First-principles data

At the r²SCAN+D3(BJ)-ATM level, Li7TaO6 [R3] (+2.4% uniaxial strain along [0001]) shows a theoretical minimum direct band gap of 5.203 eV.
At the DD-PBE0 level, cubic Sr₂AlNbO₆ (strontium aluminum niobate) [Fm3̄m] (+1.6% [110] uniaxial strain, lateral dimensions fixed) shows a theoretical minimum direct band gap of 5.070 eV.
As measured, unstrained Ca3GeO (Imma) has a band gap of 0.8 eV (powder, diffuse reflectance). At the SCAN0 level, cubic inverse perovskite Ca₃GeO (under uniaxial strain of +1.5% in the [001] direction) shows a theoretical minimum direct band gap of 1.284 eV, an energy relative to the unstrained structure of 1.690 meV atom⁻¹ and a uniaxial tensile stress (negative in compression) of 1.762 GPa.
According to DSH, MgCd3S2Se2 [R3m] (-1% biaxial strain in the (0001) plane) has a theoretical minimum direct band gap of 1.583 eV.
According to HSE06 hybrid DFT, rhombohedral MgZrN₂ [R3̄m] (-3% (0001) biaxial strain) has a theoretical minimum direct band gap of 2.806 eV.
At the HSE06 hybrid DFT level, hexagonal NaH (sodium hydride) [P6₃/mmc] shows a theoretical minimum direct band gap of 3.730 eV.
At the optB88-vdW level, tetragonal RbInS₂ [I4/mcm] (lattice fixed to that of KInS₂) shows a theoretical minimum direct band gap of 2.090 eV.
According to MS2, trigonal GaGeO₃ [P3̄1m] (lattice fixed to that of GaSiO₃) has a theoretical minimum direct band gap of 3.978 eV.